Calculated properties

Y$_2$NiZn in #11, +0.8% uniaxial strain along [001] / mBEEF / calculated band gap E$_g$: 0.00 eV
ordered Au$_2$Se$_{0.5}$S$_{0.5}$ in #166 / r2SCAN (remark: doubtful: it relaxed to a cell whose proportions differ from the given one's by over 8%) / formation energy per atom: 0.23 eV atom⁻¹
ZnWO4 in P2/c, +2% biaxial strain in the (010) plane / HSE06 / length of lattice vector a: 4.799 Å / length of lattice vector b: 5.629 Å / cell parameter along the c axis: 5.029 Å / theoretical density: 7.659 g/cm3 / average nearest-neighbor distance: 1.879 Å / distance from oxygen to the closest atom in its first coordination shell: 1.789 Å; vs expt.: ZnWO4 (wolframite, P2/c): a = 4.68, b = 5.712, c = 4.933 Å (powder x-ray diffraction, on the paper's own axes); unstrained ZnWO4 (sanmartinite (wolframite type), P2/c): density = 7.872 g/cm³ (298 K, X-ray density, X-ray diffraction)
TiPt2Se5Te in P3m1 / LDA / DOS near E$_F$ (about ±0.2 eV): 0.282 states/eV per atom
ZnCu$_7$ in #225 / HSE06 / DOS near E$_F$ (about ±0.2 eV): 0.225 states/eV per atom
LaSi4C4 in P-6m2 / r2SCAN / formation energy per atom: 0.14 eV atom⁻¹
Mo$_2$Co$_3$Ag$_2$ in #160 / MACE-MPA-0 (machine-learned potential) / K$_0$: 156 GPa
In4AlSb4As in R3m / r2SCAN / cell volume per atom: 32.7 Å3/atom